Simulation summary

zircon LuVO4
functional: r²SCAN
computed band gap: 3.32 eV
observed: optical gap 3.76 eV (at an unstated temperature, by optical absorption, on a single crystal)